First-principles data

compound  space group  system  method  calculated smallest valence-to-conduction band gap at the same k-point [eV]  expt.
ZnSnO2  Pmm2, orthorhombic  at 4 GPa  PBE0@PBE  2.566  -
BaCdAsF  P4/nmm, tetragonal  -  rev-vdW-DF2  1.018  -
SnMgSTe  Pmn21  -  rev-vdW-DF2  1.165  -
As2Se3  -  sheet  PBEsol  0.845  -
ordered WS1.5Se0.5  P3m1, trigonal  +2% uniaxial strain along [11-20]  PBE  1.310  -
Ca2TiPbO6  Fm-3m, cubic  -  HSE06  3.768  -
ordered In0.125Ga0.875P0.625As0.375  Cm, monoclinic  +2% uniaxial strain along [010]  LDA  0.537  -
SnSe2  -  isolated sheet  PBEsol  1.113  -
SiSn  R3m  -1% biaxial strain in the (0001) plane  PBEsol  0.505  -
BN  P63/mmc  -0.5% biaxial strain in the (0001) plane  HSE06@PBE  4.964  BN (hexagonal (h-BN), P63/mmc): smallest direct gap 6.45 eV (film, doped, 300 K, photocurrent excitation spectroscopy)
ordered Mg0.5Zn0.5O  P3m1, trigonal  -2.4% uniaxial strain along [11-20], other dimensions held  HSE06@PBE  3.494  Mg0.5Zn0.5O (alloy, P63mc): band gap 4.5 eV (film)
Hf2SiN4  Cc, monoclinic  on the lattice of Ge2SiN4  HSE06@PBE  1.718  -
ordered Sc0.5In0.25Al0.25N  Cm, monoclinic  at 5 GPa  PBEsol0  3.352  -
zinc-blende GeC  F-43m, cubic  +1% biaxial strain in the (001) plane  r2SCAN  3.577  -
chalcopyrite MgSiP2  -  -1.6% uniaxial strain along [001]  SCAN  1.526  unstrained MgSiP2 (chalcopyrite, I-42d): band gap 2.03 eV
NiAs-type BaO  P63/mmc  -  optB88-vdW  2.507  BaO (NaCl type, Fm-3m): smallest direct gap 3.98 eV (single crystal, 2 K, direct gap at X point)